Task: estimate the GFN1-xTB (tight binding) result for monoclinic PtMoSe4 (No. 10) (remark: doubtful: it relaxed to a cell whose proportions differ from the given one's by over 8%).
Answer: density of states within about 0.2 eV of the Fermi energy 0.758 states/eV per atom, polycrystalline shear modulus in the Voigt-Reuss-Hill approximation 17.77 GPa, Young's modulus (Voigt–Reuss–Hill average) 46.58 GPa and Hill-averaged Poisson ratio 0.310

Q: What does GW (G0W0 from PBE) give for SrPbZrTiO6 (Pmm2) (+3% uniaxial strain along [001])?
A: The calculated band gap E_g is 4.2 eV.

Task: estimate the GGA-PBEsol result for PdP2 (C2/c) (+1% biaxial strain in the (001) plane) (remark: without LO-TO splitting).
Answer: top zone-centre optical mode 453 1/cm

Q: What does GGA-PBE give for monoclinic AgAlMo2O8 (No. 3) ((001)-plane biaxial strain: -1.5%)?
A: The E_strain is 3.275 meV per atom and the average of the two in-plane principal stresses (tension taken as positive) is -2.852 GPa.

Q: What does GGA-PBE give for monoclinic Sn4SSeTe2 (No. 12)?
A: The ρ is 5.937 g/cm^3, the ⟨d_NN⟩ is 3.028 Å, the unit-cell edge length a is 14.44 Å, the cell parameter along the b axis is 4.372 Å, the cell parameter along the c axis is 7.567 Å and the lattice angle β of the conventional cell is 100.0 deg.

As measured, unstrained TiCo2 (Fd-3m) has a volume of 12.55 Å³/atom (diffraction).
Task: estimate the SevenNet-l3i5 (machine-learned potential) result for C36 TiCo2 (No. 194) (under uniaxial strain of +2% in the [0001] direction).
Answer: average volume per atom 12 Å³ per atom

Task: estimate the GGA-PBEsol result for rhombohedral ordered In0.5Al1.5O3 (No. 148) (remark: doubtful).
Answer: harmonic average of the effective mass of holes over crystal directions 1.335 m₀

Q: What does GFN1-xTB (tight binding) give for rhombohedral ordered PbSe0.5Te0.5 (No. 166) ((0001)-plane biaxial strain: -0.5%)?
A: The average volume per atom is 28 Å³ per atom.

Q: What does rVV10 give for cubic PbSrZrSnO6 (No. 216) (remark: doubtful)?
A: The conduction-band effective mass is 0.37 m₀.

Q: What does LDA give for an ultrathin sheet of bismuth(III) sulfide (biaxial strain ε_∥ = +1%)?
A: The electron affinity χ is 5.7 eV.

Q: What does GGA-PBEsol give for vacancy-ordered double perovskite cesium tellurium chloride (No. 225) (under uniaxial strain of -1% in the [110] direction) (remark: doubtful)?
A: The harmonic average of the effective mass of holes over crystal directions is 2.035 m₀.

Measurements on CoFe0.5Al0.5 (Pm-3m) find an ordered moment of 2.68 μB (film, 10 nm, for Fe, 300 K, XMCD sum rules).
Task: estimate the PBE+D2 result for orthorhombic Co2FeAl (No. 63).
Answer: density of states within about 0.4 eV of the Fermi energy 0.438 states/eV per atom, spin polarization ratio near the Fermi energy 5.19 % and largest atomic spin magnetic moment 2.771 μ_B

Q: What does rev-vdW-DF2 give for monoclinic ordered GeS0.25Se0.75 (No. 6) ((001)-plane biaxial strain: +3.6%)?
A: The harmonic average of the effective mass of holes over crystal directions is 0.694 m₀, the E_strain is 15.08 meV per atom and the average of the two in-plane principal stresses (tension taken as positive) is 2.729 GPa.

Task: estimate the PBE+D3(BJ) result for 1T-SnSe2 (P-3m1).
Answer: lowest optical phonon frequency at Γ (imaginary shown as negative) 123.6 1/cm

Task: estimate the EAM (force field) result for cubic Mo3Al (No. 225).
Answer: polycrystalline shear modulus in the Voigt-Reuss-Hill approximation 75.12 GPa, Young's modulus (Voigt–Reuss–Hill average) 196.7 GPa, stiffness matrix element C11 271.9 GPa, stiffness matrix element C12 121.9 GPa, stiffness matrix element C44 75.20 GPa and Hill-averaged Poisson ratio 0.309

Q: What does GGA-PBE give for cubic Ru3RhN (No. 221)?
A: The Hill-averaged Poisson ratio is 0.290, the polycrystalline longitudinal sound velocity is 6.524 km/s, the polycrystalline transverse sound velocity is 3.545 km/s and the θ_D from the mean sound velocity is 503.3 K.

Q: What does r²SCAN give for cubic ordered Al0.5In0.5 (No. 221)?
A: The calculated band gap E_g is 0.0 eV.

Q: What does GGA-PBE give for tetragonal ordered Cs0.5Rb0.5 (No. 123) (under biaxial strain of -3.6% in the (001) plane, other dimensions fixed)?
A: The lowest optical phonon frequency at Γ (imaginary shown as negative) is 38.78 1/cm.

In experiments on AlAs (F-43m), the electronic permittivity is 8.16.
Q: What does GGA-PBE give for wurtzite AlAs (P63mc)?
A: The lowest optical phonon frequency at Γ (imaginary shown as negative) is 70.77 1/cm and the orientationally averaged electronic relative permittivity ε_r,∞ is 9.523.

Task: estimate the mBJ result for rhombohedral SrAl2HfO6 (No. 155) (at p = 16 GPa) (remark: doubtful).
Answer: harmonic average of the effective mass of holes over crystal directions 1.883 m₀

Task: estimate the GGA-PBE result for monoclinic In3Li5O4 (No. 6).
Answer: average volume per atom 16 Å³ per atom

As measured, unstrained Na2Se (Fm-3m) has a volume of 26.31 Å³/atom (diffraction).
Task: estimate the GGA-PBEsol result for antifluorite sodium selenide ((110)-plane biaxial strain: -1%).
Answer: average volume per atom 25 Å³ per atom

Q: What does r²SCAN give for rhombohedral TiWNbC2 (No. 160) (at the lattice parameters of TiWMoC2)?
A: The density of states within about 0.2 eV of the Fermi energy is 0.337 states/eV per atom.

Task: estimate the GLLB-SC result for monoclinic ordered GaP0.625As0.375 (No. 6).
Answer: harmonic average of the effective mass of holes over crystal directions 0.208 m₀